r2SCAN meta-GGA run on As2 Ce1 Ru2 (No. 139), biaxially strained by +1% in the (001) plane finished: magnetic moment per atom = 0.12 μB/atom [experiment: unstrained As2 Ce1 Ru2 (I4/mmm): saturation moment per atom = 0.234 μB (powder, in a saturating field, along c, 2 K, high-field magnetisation along the easy axis)]
HSE06 hybrid DFT run on CrFe3S6 (R-3) finished: magnetic moment per atom = 0.00 μB/atom
HISS run on Au2 Hf1 Ti1 (No. 12), [100] axis strained by +3.6%, remaining dimensions unchanged finished: magnetic moment per atom = 0.41 μB/atom
DFT (PBEsol) run on Cr1 Pt5 (No. 123), biaxially strained by -1% in the (001) plane finished: magnetic moment per atom = 0.05 μB/atom
DFT (PBEsol) run on Ba3 Cr1 O9 Ta2 (No. 164) finished: magnetic moment per atom = 0.13 μB/atom
DFT (PBEsol) run on Mn3FeCo12 (Im-3m), on the lattice of Mn3FeIr12 finished: magnetic moment per atom = 2.15 μB/atom
DFT (PBEsol) run on Co1 Rh2 Y2 (No. 71), at p = 15 GPa finished: magnetic moment per atom = 0.18 μB/atom
v2-sregTM run on Fe4 Ni3 Pt1 (No. 12) finished: magnetic moment per atom = 1.64 μB/atom
DFT-LDA run on Ru2CoPt4Cu (P4/mmm) finished: magnetic moment per atom = 0.41 μB/atom
HSE06 hybrid DFT run on MnTiF6 (P-1), -3% biaxial strain in the (010) plane, other dimensions held finished: magnetic moment per atom = 0.00 μB/atom
r2SCAN meta-GGA run on Ni5Co2Sn (I4/mmm), at 2.5 GPa finished: magnetic moment per atom = 0.75 μB/atom
TPSS run on CsOsF6 (R-3m), -0.5% uniaxial strain along [1-100] finished: magnetic moment per atom = 0.38 μB/atom
rev-vdW-DF2 run on I1 S1 Sm1 (No. 166) finished: magnetic moment per atom = 1.67 μB/atom
optB88-vdW run on C8H32B6CrO2 (No. 14), at p = 4.5 GPa (remark: not the ground state; doubtful: the run may have ended in a false, metastable or unconverged electronic or spin state) finished: magnetic moment per atom = 0.04 μB/atom
r2SCAN meta-GGA run on Gd1 Li1 Mg2 (No. 139) finished: magnetic moment per atom = 0.00 μB/atom
HSE06 hybrid DFT run on Fe2 Hf1 O9 Sr3 (No. 123) finished: magnetic moment per atom = 0.53 μB/atom